First-principles data

DFT-PBEsol run on ordered Cd₀.₈Zn₀.₂S [I4̄m2, tetragonal] (remark: without LO-TO splitting) finished: highest phonon wavenumber at q = 0 (without LO–TO splitting) = 300 cm^-1
DFT-r2SCAN run on RbC2O2 [C2/m] (remark: doubtful: it relaxed to a cell whose proportions differ from the given one's by over 8%) finished: calculated band gap = 3.04 eV
DFT-PBEsol run on ScHf₃N₂S₂ [P3m1, trigonal] finished: C33 = 319.9 GPa, C44 = 145.2 GPa, Hill-averaged Poisson ratio = 0.251, aggregate compressional wave velocity VP = 5.783 km s⁻¹, isotropic aggregate VS = 3.337 km s⁻¹, Debye temperature from elastic constants = 458.1 K
PET-OMat-S (machine-learned potential) run on TaPt₈ [I4/mmm, tetragonal], under uniaxial strain of +0.8% in the [100] direction finished: mean atomic volume = 15.8 A^3/atom
HSE06+D3(BJ) run on SiBiSe3 [R-3] finished: calculated band gap = 1.14 eV
r²SCAN-L run on W₃NbC₂N₂ [Pmm2, orthorhombic], cell parameters taken from Ta₃NbC₂N₂ finished: mean density of states in a window of roughly ±0.2 eV centred on EF = 0.302 states/eV per atom
vdW-DF3-opt1 run on Pd₇Te [Fm3̄m, cubic] finished: Hill-averaged Poisson ratio = 0.409, aggregate compressional wave velocity VP = 4.389 km s⁻¹, isotropic aggregate VS = 1.722 km s⁻¹, Debye temperature from elastic constants = 232.3 K
HSEsol run on Co₂InGe₂ [P3̄m1, trigonal] finished: calculated band gap = 0.00 eV
DFT-r2SCAN run on HfV₂Rh₉ [P3̄m1, trigonal], (0001) biaxial strain, ε = -0.8% finished: lowest zone-centre optic mode frequency (negative when imaginary) = 91.26 cm^-1
DFT (LDA) run on KTlO [R3̄m, rhombohedral] finished: electron effective mass = 0.27 m₀
DFT-HSE06 run on aluminium selenide (Al₂Se₃) [Cc, monoclinic] finished: calculated band gap = 2.90 eV [observed: band gap = 3.1 eV]
DFT-PBEsol run on PdMgSn [F-43m] finished: C44 = 29.91 GPa, Hill-averaged Poisson ratio = 0.346, aggregate compressional wave velocity VP = 4.332 km s⁻¹, isotropic aggregate VS = 2.103 km s⁻¹, Debye temperature from elastic constants = 256.7 K
SevenNet-l3i5 (machine-learned potential) run on Zr6InGa [Pm-3] finished: enthalpy of formation = -0.26 eV/atom
AM05 run on YScGa₂O₄Se₂ [I4mm, tetragonal] (remark: doubtful) finished: direction-averaged optical dielectric constant = 5.887, orientationally averaged refractive index in the long-wavelength limit = 2.426
PET-MAD-S 1.6 (machine-learned potential) run on PdSnF₆ [R3̄m, rhombohedral] (remark: doubtful: the cell is unstable against strain in DFT) finished: C11 = 50.99 GPa, C12 = 77.85 GPa, C13 = 55.58 GPa, C33 = 160.4 GPa, C44 = 24.07 GPa
DFT-HSE06 run on palladium silicide (Pd₂Si) [Fm3̄m, cubic] finished: bulk modulus = 173 GPa
DFT-r2SCAN run on BaYIn2 [P4/mmm] finished: calculated band gap = 0.00 eV
DFT-r2SCAN run on Rb₂LiRhBr₆ [P3̄m1, trigonal], uniaxial ε_[112̄0] = +3%, ε⊥ = 0 finished: calculated band gap = 1.77 eV
DFT-PBEsol run on Sc₃In₂Al₂N₇ [R3̄m, rhombohedral], (0001)-plane biaxial strain: +2%, cell clamped out of plane (remark: without LO-TO splitting) finished: highest phonon wavenumber at q = 0 (without LO–TO splitting) = 655 cm^-1
r²SCAN-L run on Sc₄InGeC₂ [P6̄m2, hexagonal] finished: enthalpy of formation = -0.72 eV/atom
BLYP run on K₂GeSeTe [P2₁/m, monoclinic] finished: electron effective mass = 0.33 m₀
DFT-PBEsol run on Cd2Pb2SeTe3 [P3m1] finished: direction-averaged optical dielectric constant = 9.025, orientationally averaged refractive index in the long-wavelength limit = 3.004
WC run on NaLiCuPS4 [I-4] (remark: doubtful: it relaxed to a cell whose proportions differ from the given one's by over 8%) finished: enthalpy of formation = -0.76 eV/atom
DFT-r2SCAN run on Nb7Au [P4/mmm], at 4 GPa (remark: without LO-TO splitting) finished: highest phonon wavenumber at q = 0 (without LO–TO splitting) = 250 cm^-1